DFT results

| formula | symmetry | case | theory | remark | result | experiment |
|---|---|---|---|---|---|---|
| MgMoN2 | P63/mmc | Pd substituting for Mg, 1 in 8 | r²SCAN+rVV10 | - | substitution energy 5.47 eV | - |
| NiTl₂PbO₆ | C2, #5 | neutral Tl vacancy defect (Vac_Tl), 30-atom cell, from the pure elements | PBEsol | doubtful: the cell isn't fully relaxed | formation energy 4.06 eV | - |
| WMoSiGe₃ | Cm, #8 | neutral W vacancy defect (Vac_W), 36-atom cell, from the pure elements | PET-OMat-S (machine-learned potential) | - | formation energy 1.96 eV | - |
| Tl₂SeI₄(101) | I4/mmm, #139 | 11.7 Å film | r²SCAN+SOC | - | electron affinity 3.88 eV | - |
| CaZnSn(001) | Pnma, #62 | 11.9 Å film | HSE06 | - | density of states within about 0.2 eV of the Fermi level 0.187 states/eV per atom | - |
| europium(II) hydride (EuH₂) | Pnma, #62 | (010)-oriented surface, 3.6 Å film | PBEsol | - | largest spin moment on one atom 6.625 μB | - |
| MnIn₂SnO₆ | R3̄, #148 | - | r²SCAN | not the ground state | density of states within about 0.4 eV of the Fermi level 0.135 states/eV per atom; spin polarisation near the Fermi level 98.72 %; largest spin moment on one atom 4.405 μB | - |
| Ga₅Al₂As₇ | Imm2, #44 | - | HSE06 | - | computed widest gap near the Fermi level 1.720 eV; computed gap between filled and empty levels 1.720 eV | - |
| ZnBi₂O₆(101̄1) | P3̄1m, #162 | 9.7 Å film | HSE06 | - | surface energy 0.63 J/m2 | - |
| CaMgF₄ | - | (001) thin film, about 8 Å thick (on the ordered crystal's own axes), with Br for the outermost F | r²SCAN | - | electron affinity 2.18 eV | - |
| Mg₆Ir₂Rh(0001) | P3̄m1, #164 | 8.4 Å film | HSE06 | - | work function 3.25 eV | - |
| LiPoO₂Br(010) | P2₁/m, #11 | 8.2 Å film | PBEsol | - | surface energy 0.41 J/m2 | - |
| NbRu3Ge2 | P4/mmm | (110) surface, 8.5 Å film | PBEsol | - | surface energy 1.82 J/m2 | - |
| D024 ZrPt₃ | P6₃/mmc, #194 | - | PBEsol | - | volume 16.0 Å³/atom | ZrPt3 (Pm-3m): volume = 15.88 Å³/atom (diffraction) |
| LiCu₂Ag₂Zn₄ | Immm, #71 | - | HSE03 | - | density of states within about 0.4 eV of the Fermi level 0.234 states/eV per atom; energy of mixing from LiAg4Zn4 and LiCu4Zn4 in the I4/mmm structure 20.39 meV/atom | - |
| AuAl(100) | P4/nmm, #129 | 10.6 Å film | vdW-DF-cx | doubtful: it includes the strain energy of another functional's geometry | surface energy 1.44 J/m2 | - |
| Ca8Cu3Ni | Pm | - | PET-OMat-S (machine-learned potential) | - | bulk modulus 26 GPa | - |
| CdHg2Zn2Te5 | C2 | (100) surface, 15.0 Å film | PBEsol | - | electron affinity 4.35 eV | - |
| Ru2Ni3Cu2 | R3m | Ag substituting for Cu (next to 6 Cu and 6 Ni), 25% Ag | r²SCAN | - | density of states within about 0.4 eV of the Fermi level 1.022 states/eV per atom; spin polarisation near the Fermi level -37.64 %; largest spin moment on one atom 0.753 μB | - |
| Cd₆S₅Se | C222, #21 | - | HSE06 | - | computed band gap 1.96 eV | - |
| ZrNb₂N(100) | P4/nmm, #129 | 8.2 Å film | HSE06 | - | work function 3.24 eV | - |
| ZnGa₆SnN₈ | Pm, #6 | neutral antisite Zn on the Ga sublattice (Zn_Ga) (site 5 of 6), 32-atom cell, from the pure elements | LDA | doubtful: it includes the strain energy of another functional's geometry | formation energy 2.04 eV | - |
| In3Al2As4Sb | C2 | Zn substituting for Al (next to 4 As), 1 in 6 | HSE06 | - | computed widest gap near the Fermi level 0.751 eV; computed gap between filled and empty levels 0.000 eV | - |
| manganese gallate (MnGa₂O₄) | C2/m, #12 | (010)-oriented surface, 4.5 Å film | r²SCAN+rVV10 | not the ground state; doubtful: it includes the strain energy of another functional's geometry | surface energy 1.64 J/m2 | - |
| Co₂Zr₃Si₄ | C2/m, #12 | Mo replacing Zr (Mo_Zr) (13-fold site), 1 in 9 | PBEsol | - | substitution energy 1.52 eV | - |
| CaY3Bi4 | P2/c | (110) surface, 11.2 Å film | r²SCAN | - | mean distance to the nearest neighbour 3.091 Å; distance between the film's outermost nuclei 10.24 Å; shortest distance between two atoms 3.004 Å | - |
| VRh₅ | - | (010) thin film, about 11 Å thick, with Pd for the outermost Rh | optB88-vdW | - | density of states within about 0.2 eV of the Fermi level 1.059 states/eV per atom | - |
| RuIrCo2Zn12 | Fmm2 | - | MACE-MPA-0 (machine-learned potential) | - | volume 13.5 Å³/atom | - |
| Ag₂Cu₇ | I4/mmm, #139 | - | HSE06 | - | computed band gap 0.00 eV | - |
| Au4Ag3 | Immm | (001) surface, 10.0 Å film | r²SCAN | - | surface energy 1.11 J/m2 | - |
| In₆P₄AsSb | C2, #5 | neutral P vacancy defect (Vac_P) (site 2 of 4), 36-atom cell, from the pure elements | PBEsol | - | formation energy 2.24 eV | - |
| magnesium boron nitride (Mg₃BN₃) | P6₃/m, #176 | - | PBEsol | - | mean electron effective mass 0.31 m_e | - |